DFT results

Crystal	Symmetry	Case	Method	Calculated minimum direct energy gap [eV]	measured
zircon-type LuVO4	I41/amd	-	HSE06	4.482	band gap 3.87 eV (luminescence excitation spectra)
Rb2KTcO4	I-4	at 10 GPa	LDA	1.219	-